Computed values

At the LDA level, the Fe-Co-Pt-Ni compound Fe<sub>3</sub>Co<sub>2</sub>PtNi<sub>2</sub> (space group Fmmm, #69) shows a net moment of 1.57 μB/atom.
At the PBEsol level, the Sr-Ir-Pd compound SrIrPd (space group Imma, #74) (using the SrIrNi cell parameters) shows an elastic Debye temperature of 316.4 K.
At the LDA level, the W-Mo-Ir-Cu compound WMoIrCu (space group Pmm2, #25) shows a density of states within about 0.2 eV of the Fermi level of 0.685 states/eV per atom and a mean Fermi velocity of 4.060 10⁵ m/s.
At the HSE12 level, the Hf-Cu-Ga compound HfCuGa<sub>2</sub> (space group Cmcm, #63) shows a theoretical band gap of 0.00 eV.
At the PBEsol level, Ba<sub>4</sub>Hf<sub>3</sub>O<sub>10</sub> (barium hafnium oxide) (space group I4/mmm, #139) (uniaxial [001] strain of -1%) (remark: doubtful) shows a hole mass (harmonic mean over directions) of 1.431 m_e.
At the r2SCAN level, In<sub>2</sub>AlBN<sub>4</sub> (space group Amm2, #38) shows a density of 5.838 g/cm³, a mean distance to the nearest neighbour of 1.807 Å, a lattice constant a of 3.182 Å, a lattice constant b of 6.242 Å, a lattice constant c of 9.266 Å and a mean distance from the N site to its first shell of neighbours of 1.839 Å.
According to RS-DDH, SrCuSeF (space group P4/nmm, #129) (biaxial ε<sub>∥</sub> = -0.75%, (001) plane) has a theoretical band gap of 2.64 eV. When SrCuSeF (P4/nmm) is measured, the optical gap is 2.8 eV (at an unstated temperature, by optical transmission, on a film).
At the LDA level, the Ir-Pt compound Ir<sub>5</sub>Pt (space group Cmmm, #65) shows a theoretical band gap of 0.00 eV.
According to rVV10, C4H5NO4S (space group P-1) (+2% biaxial strain in the (100) plane) has a theoretical band gap of 3.47 eV.
According to r2SCAN+D3(BJ), NbOBrI<sub>2</sub> (space group C2/m, #12) ((010) in-plane biaxial strain of +1%, no out-of-plane cell relaxation) has a mean electron mass of 2.13 m_e.
According to HSE06, SiSe<sub>2</sub> (space group C222<sub>1</sub>, #20) has a theoretical smallest direct gap of 2.897 eV.
At the PBEsol level, InC<sub>4</sub>O<sub>2</sub>F<sub>2</sub> (space group P-1, #2) shows a volume of 13.2 Å³/atom.